Computed values

Ta$_{4}$NbV$_{3}$Fe$_{4}$ intermetallic (space group P2/m) | DFT (PBEsol) | Θ$_{D}$ (elastic) 361.6 K
chalcopyrite AGSe, +0.75% shear deformation between [110] and [001] | PET-OMAD-S (machine-learned potential) | strain energy E$_{s}$ 0.110 meV atom⁻¹ | shearing stress 0.166 GPa
TiNiZn$_{5}$ intermetallic (space group P4/mmm), (001)-plane biaxial strain: +2.4% | DFT (PBEsol) | volume per atom 14.5 Å3/atom
PbGeS$_{2}$O$_{8}$ (space group R$\bar{3}$m) | HSE06 hybrid DFT | volume per atom 12.6 Å3/atom
indium gallium arsenide (In$_{3}$Ga$_{5}$As$_{8}$) (space group R3m), at 2 GPa | WC | theoretical bandgap 0.00 eV
Sc$_{3}$Au$_{2}$Al$_{4}$ intermetallic (space group C2/m) | DFT (PBEsol) | formation energy per atom -0.67 eV/atom
calcium nickel fluoride (CaNiF$_{6}$) (space group R$\bar{3}$) | PET-OMAD-S (machine-learned potential) | stiffness matrix element C44 33.48 GPa | Poisson's ratio (Hill) 0.183 | polycrystalline longitudinal sound velocity 3.546 km/s | transverse wave speed c$_{T}$ in a polycrystalline solid 2.209 km/s | Θ$_{D}$ (elastic) 308.3 K
Ge$_{2}$MnTe$_{4}$ (space group R$\bar{3}$m), (0001)-plane biaxial strain: +1.5% | PBEsol+DMFT | largest local d moment surviving at long times in the paramagnet 3.661 μB | max. d-shell μ$_{inst}$ 3.803 μB
Sc3IrRhPb (space group I4/mmm), I4/mmm order with 80% unlike pairs | BEEF-vdW (remark: doubtful: it includes the strain energy of another functional's geometry) | formation energy per atom -0.77 eV/atom
lead magnesium mercury telluride (Pb$_{2}$MgHgTe$_{4}$) (space group Cmmm) | r2SCAN meta-GGA | theoretical bandgap 0.00 eV
Sn$_{4}$Si$_{3}$Ge (space group P3m1), (0001)-plane biaxial strain: +1.5% | r2SCAN meta-GGA | volume per atom 28.1 Å3/atom
PdAgZnAl intermetallic (space group F$\bar{4}$3m) | HSEsol | electronic density of states near the Fermi level (within about 0.4 eV) 0.239 states/eV per atom
FeCo4Ni8 (space group C2/m), at 8 GPa | HSE12 | magnetic moment 1.31 Bohr magnetons per atom
Si$_{2}$Ge$_{3}$C (space group P3m1) | MACE-MPA-0 (machine-learned potential) (remark: without LO-TO splitting) | highest phonon wavenumber at q = 0 (without LO–TO splitting) 617 cm-1
Cd2Hg2SeTe3 (space group Amm2) | r2SCAN meta-GGA | reflectivity at 589 nm 34.35 % | index of refraction at 589 nm 3.456 | imaginary refractive index (589 nm) 1.096 | index of refraction at 193 nm 1.851 | imaginary refractive index (193 nm) 2.118
GeO$_{2}$ (germania) (space group I4$_{1}$/amd) | r2SCAN+rVV10 (remark: doubtful: it includes the strain energy of another functional's geometry) | relative energy E$_{rel}$ (reference: C2/m structure) -157.2 meV atom⁻¹
chalcopyrite copper gallium sulfide | GW (G0W0 from r2SCAN) | theoretical bandgap 1.68 eV [observed: band gap 2.4 eV (chalcopyrite, direct)]
C9H11ClN2O (space group P-1), at 1.5 GPa | HSE06+D3 | volume per atom 9.1 Å3/atom [observed: C9H11ClN2O (P-1) at ambient pressure: volume 10.41 Å³/atom (293 K, diffraction)]
cobalt scandium oxide (CoSc$_{2}$O) (space group R$\bar{3}$m), uniaxial strain ε = -2% along [0001] | SOGGA | electronic density of states near the Fermi level (within about 0.2 eV) 0.654 states/eV per atom | mean Fermi velocity ⟨v$_{F}$⟩ 3.312 10⁵ m/s | strain energy E$_{s}$ 3.308 meV atom⁻¹ | σ$_{uniaxial}$ (tensile > 0) -4.212 GPa
Fe$_{3}$MnNi$_{12}$ intermetallic (space group P4/mmm) | r2SCAN meta-GGA | volume per atom 10.9 Å3/atom
Zr$_{3}$W intermetallic (space group Immm) | PET-OMat-S (machine-learned potential) | G$_{VRH}$ 31.41 GPa | Young's modulus (Voigt–Reuss–Hill average) 85.30 GPa | Poisson's ratio (Hill) 0.358 | polycrystalline longitudinal sound velocity 3.970 km/s | transverse wave speed c$_{T}$ in a polycrystalline solid 1.868 km/s | Θ$_{D}$ (elastic) 226.5 K
Al$_{6}$P$_{2}$AsSb$_{3}$ (space group P3m1) | r2SCAN meta-GGA | stiffness matrix element C13 31.97 GPa | stiffness matrix element C33 146.8 GPa | stiffness matrix element C44 30.52 GPa | Poisson's ratio (Hill) 0.261 | empirical-model Hv 5.736 GPa | polycrystalline longitudinal sound velocity 5.679 km/s
C$_{8}$H$_{6}$N$_{2}$O$_{2}$S$_{4}$ (space group P$\bar{1}$), at 1.5 GPa | HSE06+D3(BJ) | volume per atom 11.2 Å3/atom [observed: C8H6N2O2S4 (P-1) at ambient pressure: volume 12.81 Å³/atom (298 K, diffraction)]
C$_{17}$H$_{22}$B$_{10}$ (space group P$\bar{1}$), at 1.5 GPa | DFT-LDA | theoretical E$_{g}$^dir 1.885 eV